First-principles data

DSH predicts that MgYNO [Pca21] (on the lattice of MgLaNO) has a theoretical electronic band gap of 3.74 eV. TPSS gives RhCo6Pt [P-6m2, No. 187] a theoretical electronic band gap of 0.00 eV. LDA+SOC predicts that C3H12AlN [R3m] has a theoretical electronic band gap of 5.00 eV. HLE17 predicts that In2S2Te [R3m] (-0.75% uniaxial strain along [0001]) has a theoretical electronic band gap of 0.00 eV. HSE06 hybrid DFT gives ilmenite CdSnO3 [R-3, No. 148] a theoretical electronic band gap of 2.83 eV. In the lab, it shows a band gap of 3.07 eV (ilmenite). DD-PBE0 predicts that ZnAlNO [Pmc2_1, No. 26] has a theoretical electronic band gap of 3.85 eV. rVV10 predicts that Sn4TeS7 [P3m1, No. 156] has a theoretical electronic band gap of 0.61 eV. AM05+U gives BiCsSe2 [R-3m, No. 166] (at the lattice parameters of SmCsSe2) a theoretical electronic band gap of 0.99 eV. HSE06 hybrid DFT predicts that ZrGeSi2O8 [Pm] has a theoretical electronic band gap of 3.20 eV. HSE06+D3(BJ) gives In3TeS2 [P-3m1, No. 164] (at the lattice parameters of Bi3TeS2) a theoretical electronic band gap of 0.00 eV. r2SCAN+D3(BJ)-ATM+SOC predicts that Si3C2Sn [P3m1, No. 156] (+1.5% biaxial (0001) strain at constant perpendicular cell length) has a theoretical electronic band gap of 0.00 eV. HISS gives MgVO3 [R-3, No. 148] (spin-polarized, FM) a theoretical electronic band gap of 3.79 eV. LDA (VWN) gives Mn5Pt [Cmmm, No. 65] (sheared by +3.38% between the [001] and [100] axes) a theoretical electronic band gap of 0.00 eV. HSE06 hybrid DFT gives LiGaS2 [I-42d, No. 122] a theoretical electronic band gap of 4.28 eV. In the lab, LiGaS2 (orthorhombic Pna21) shows a band gap of 4.15 eV (single crystal, optical absorption). r2SCAN meta-GGA gives Al6N5Sb [R3] a theoretical electronic band gap of 1.79 eV. DFT (PBEsol) gives AlB2-type CrB2 [P6/mmm] (+2% biaxial strain in the (0001) plane, other dimensions held) a theoretical electronic band gap of 0.00 eV. Experimentally, unstrained CrB2 (P6/mmm) has a band gap of 0 eV (a metal, no gap). LDA+SOC gives zinc-blende GaSb (-2.4% biaxial (001) strain at constant perpendicular cell length) a theoretical electronic band gap of 0.00 eV. In the lab, unstrained GaSb (zincblende, F-43m) shows a band gap of 0.81 eV (4 K). GW (G0W0 from PBE) gives Ga2AlAs3 [I-4m2, No. 119] (under biaxial strain of -1.2% in the (001) plane) a theoretical electronic band gap of 1.84 eV. PBE0 predicts that YAlO2S [P4mm, No. 99] (under biaxial strain of -3.6% in the (001) plane) has a theoretical electronic band gap of 5.32 eV. SG4 predicts that In5P2Bi2Sb [C2, No. 5] (+1.5% biaxial (001) strain at constant perpendicular cell length) has a theoretical electronic band gap of 0.00 eV. DFT (PBEsol) predicts that In4GaSb5 [R-3m, No. 166] (at p = 1 GPa) has a theoretical electronic band gap of 0.00 eV. Experimentally, Ga0.2In0.8Sb (alloy, F-43m) at ambient pressure has a band gap of 0.23 eV (polycrystal, 300 K, electrical and optical). LC-ωPBE gives Hf4SnS4Se6 [P3m1] (+3% uniaxial strain along [1-100]) a theoretical electronic band gap of 5.37 eV. r2SCAN meta-GGA gives IrAgPtNiAl4 [Pmmm] a theoretical electronic band gap of 0.00 eV. HSE06 hybrid DFT gives PdCuIn2 [P-6m2] a theoretical electronic band gap of 0.00 eV. HSE06 hybrid DFT gives In3GaP4 [R-3m, No. 166] (at p = 3 GPa) a theoretical electronic band gap of 0.00 eV. Measurements on In0.75Ga0.25P (P63mc) find a band gap of 1.6 eV (nanostructure, 10 K, photoluminescence assigned to band-to-band emission). HSE06+D3(BJ) predicts that Ti2Pt3S4Se6 [P3m1, No. 156] has a theoretical electronic band gap of 0.00 eV. HSE03 predicts that D03 Cu3Sn has a theoretical electronic band gap of 0.00 eV. As measured, Cu3Sn (phase not stated) has a band gap of 0 eV (a metal, no gap). DFT-LDA predicts that C8H2Cl4O4 [C2/m, No. 12] (at p = 4.5 GPa) has a theoretical electronic band gap of 3.14 eV. r2SCAN meta-GGA gives Cu2SnS3 [Cc] a theoretical electronic band gap of 0.00 eV. r2SCAN meta-GGA predicts that InTlF6 [R-3, No. 148] has a theoretical electronic band gap of 3.44 eV. DFT (PBEsol) gives W2CoPd4Cu [P4/mmm] a theoretical electronic band gap of 0.00 eV. LDA (VWN) gives Mg2ZnCdO4 [P-1] a theoretical electronic band gap of 1.47 eV.